According to SevenNet-0 (machine-learned potential), tetragonal Pb<sub>2</sub>TiSnO<sub>6</sub> (I4/m) ((110) plane strained biaxially by +1%) has a volume of 13.4 Å³ per atom. According to DFT (PBEsol), trigonal InAl<sub>5</sub>As<sub>6</sub> (P3m1) has a volume of 23.7 Å³ per atom. According to DFT (PBEsol), monoclinic Cs<sub>2</sub>O<sub>6</sub>IBr (Cm) ((001) plane strained biaxially by -2%) has a volume of 19.2 Å³ per atom. According to DFT (PBE), orthorhombic KLaTi<sub>2</sub>O<sub>6</sub> (Amm2) (ε_[001] = +1%, uniaxial) has a volume of 12.4 Å³ per atom. At the DFT (PBEsol) level, Ta4Ti3C7 (Cm) (-2% biaxial strain in the (001) plane) shows a volume of 10.3 Å³ per atom. According to r2SCAN meta-GGA, AlB2-type CrB<sub>2</sub> (P6/mmm) (under 16 GPa pressure) (remark: doubtful) has a volume of 7.4 Å³ per atom. Measurements on CrB2 (P6/mmm) at ambient pressure find a volume of 7.82 Å³/atom (diffraction). At the GFN1-xTB (tight binding) level, monoclinic Sn<sub>4</sub>Ge<sub>3</sub>Si<sub>5</sub> (Cm) (under 2 GPa pressure) shows a volume of 26.2 Å³ per atom. According to r²SCAN+D3(BJ), trigonal W<sub>2</sub>SSe<sub>2</sub>Te (P3m1) (13% unlike-species pairs, P3m1 ordering) has a volume of 20.9 Å³ per atom. According to DFT-LDA, orthorhombic Ta<sub>3</sub>NbS<sub>8</sub> (Imm2) has a volume of 17.5 Å³ per atom. At the RPBE level, orthorhombic Ta<sub>2</sub>Nb<sub>2</sub>C<sub>2</sub>TeS (Pmm2) (ε_[010] = +3%, uniaxial) shows a volume of 15.5 Å³ per atom. At the PET-MAD-S 1.6 (machine-learned potential) level, monoclinic Ga<sub>3</sub>AlN<sub>3</sub>P (Cm) (ε_[001] = -2%, uniaxial) shows a volume of 13.0 Å³ per atom. According to DFT (PBE), tetragonal PdPb<sub>2</sub> (I4/mcm) ((001) plane strained biaxially by -1%) has a volume of 24.5 Å³ per atom. Measurements on unstrained PdPb2 (I4/mcm) find a volume of 22.95 Å³/atom (diffraction). According to SCAN, GaAlN2 (P3m1) has a volume of 10.9 Å³ per atom. According to DFT (PBEsol), rhombohedral CdZnSeTe (R3m) has a volume of 28.1 Å³ per atom. According to WC, GeSiO4 (Cmmm) (+3% biaxial strain in the (001) plane) has a volume of 9.1 Å³ per atom. According to DFT (PBEsol), antifluorite Li<sub>2</sub>Te (Fm-3m) has a volume of 22.3 Å³ per atom. Measurements on it find a volume of 22.93 Å³/atom (diffraction).